Calculated properties

Task: estimate the HSE result for Mg5Se4Te (Imm2).
Answer: calculated Eg (direct) 2.858 eV

Task: estimate the LDA result for an ultrathin sheet of SnPtSe4 (+2% in-plane biaxial strain).
Answer: lowest ω_opt(Γ) (< 0 if imaginary) 78.62 1/cm

Task: estimate the rSCAN result for VReS3Se (P3m1) (in the unit cell of MoReS3Se).
Answer: near-Fermi-level density of states (DOS, window half-width ≈ 0.2 eV) 0.476 states/eV per atom, spin polarization near EF -0.14 % and maximum spin magnetic moment on a single atom 0.857 μ_B

Task: estimate the rev-vdW-DF2 result for 15R-ZnS (R3m) (remark: doubtful: it includes the strain energy of another functional's geometry).
Answer: formation energy per atom -0.92 eV per atom
In experiments on ZnS (phase not stated), the formation enthalpy is -205.98 kJ/mol (298.15 K).

Task: estimate the PBEsol0 result for diamond cubic Si (Fd-3m).
Answer: calculated Eg (direct) 4.000 eV
In the lab, it shows a smallest direct gap of 3.4 eV (298 K, at Γ).

Q: What does MS2 give for Cu2O (Pn-3m) ((001) plane strained biaxially by +2.4%)?
A: The CBM effective mass is 0.97 m_e.
When unstrained Cu2O (Pn-3m) is measured, the electron mass is 1 m_e.

Q: What does PW91 give for PbCdSe2 (P3m1) (on the lattice of PbCdS2)?
A: The calculated E_gap is 0.44 eV.

Task: estimate the GGA-PBEsol result for ScBN2 (P3m1).
Answer: volumetric mass density 3.481 g cm⁻³, mean distance to the closest neighbouring atom 1.688 Å, cell parameter a 3.044 Å, unit-cell parameter c 4.980 Å and mean Sc-site bond distance (CN = 4) 2.008 Å

Q: What does GGA-PBEsol give for Fe2PtPd (Pmm2)?
A: The volumetric mass density is 12.92 g cm⁻³, the mean distance to the closest neighbouring atom is 2.625 Å, the cell parameter a is 3.769 Å, the lattice parameter b is 3.774 Å, the unit-cell parameter c is 11.20 Å and the mean Pd-site bond distance (CN = 12) is 2.672 Å.

Q: What does r²SCAN give for Zr2CSn MAX phase (+1.6% strain along [11-20], no Poisson relaxation)?
A: The near-Fermi-level density of states (DOS, window half-width ≈ 0.2 eV) is 0.375 states/eV per atom, the E_strained − E_unstrained is 3.248 meV/atom and the σ (uniaxial, tension positive) is 3.680 GPa.

Task: estimate the r2SCAN+rVV10 result for Fe2Ta4S5Se5 (Cm) (spin-paired calculation) (remark: doubtful: it includes the strain energy of another functional's geometry).
Answer: total energy with respect to the ferromagnetically initialised solution 268.2 meV per Fe atom

Q: What does GGA-PBEsol give for B3As2Sb (P3m1)?
A: The cell parameter a is 3.491 Å, the unit-cell parameter c is 8.564 Å, the volumetric mass density is 5.585 g cm⁻³, the mean distance to the closest neighbouring atom is 2.091 Å, the shortest center-to-vertex distance in the As coordination polyhedron is 2.049 Å and the distance from As to its farthest first-shell neighbor is 2.123 Å.

Task: estimate the GGA-PBE result for CaZrNi6B (P4mm).
Answer: near-Fermi-level density of states (DOS, window half-width ≈ 0.2 eV) 0.409 states/eV per atom

Q: What does GGA-PBE give for MnTe2 (Pa-3) (in the unit cell of RuTe2) (remark: doubtful)?
A: The near-Fermi-level density of states (DOS, window half-width ≈ 0.4 eV) is 0.880 states/eV per atom.

Q: What does PBE+D2 give for KLi7O4 (P-43m)?
A: The average volume per atom is 9.6 Å³/atom.

Task: estimate the GGA-PBEsol result for NbMoN2 (Pnnm).
Answer: near-Fermi-level density of states (DOS, window half-width ≈ 0.4 eV) 0.431 states/eV per atom

Task: estimate the GGA-PBEsol result for Sr2TiRuO6 (P4/mbm) (remark: doubtful: it includes the strain energy of another functional's geometry).
Answer: formation energy per atom -2.57 eV per atom

Q: What does r²SCAN give for KLuS2 (R-3m) (at 2 GPa)?
A: The average volume per atom is 23.9 Å³/atom.
Measurements on KLuS2 (R-3m) at ambient pressure find a volume of 24.61 Å³/atom (301 K, diffraction).

Q: What does GGA-PBEsol give for Zn4Te3S (Cm)?
A: The average volume per atom is 25.6 Å³/atom.

Task: estimate the PET-MAD-S 1.6 (machine-learned potential) result for HfZr3Si8 (C222).
Answer: lowest ω_opt(Γ) (< 0 if imaginary) 104.2 1/cm

Task: estimate the GGA-PBE result for K4OI2 (I4/mmm) (-2% biaxial strain in the (100) plane).
Answer: average volume per atom 35.3 Å³/atom

Task: estimate the GGA-PBE result for K2ZrWCl6 (P-3m1).
Answer: formation energy per atom -1.31 eV per atom

Task: estimate the GGA-PBEsol result for Mn3Ni2AgP3 (Amm2) (ε_biax = +1.6% in the (001) plane, all other strains zero).
Answer: near-Fermi-level density of states (DOS, window half-width ≈ 0.2 eV) 0.706 states/eV per atom, spin polarization near EF -25.37 %, maximum spin magnetic moment on a single atom 2.432 μ_B, E_strained − E_unstrained 5.662 meV/atom and avg. in-plane stress (+ = tension) 4.812 GPa

Task: estimate the CHGNet 0.3.0 (machine-learned potential) result for CuIn2GeO6 (P-6m2) (-1.2% biaxial strain in the (0001) plane).
Answer: average volume per atom 12.1 Å³/atom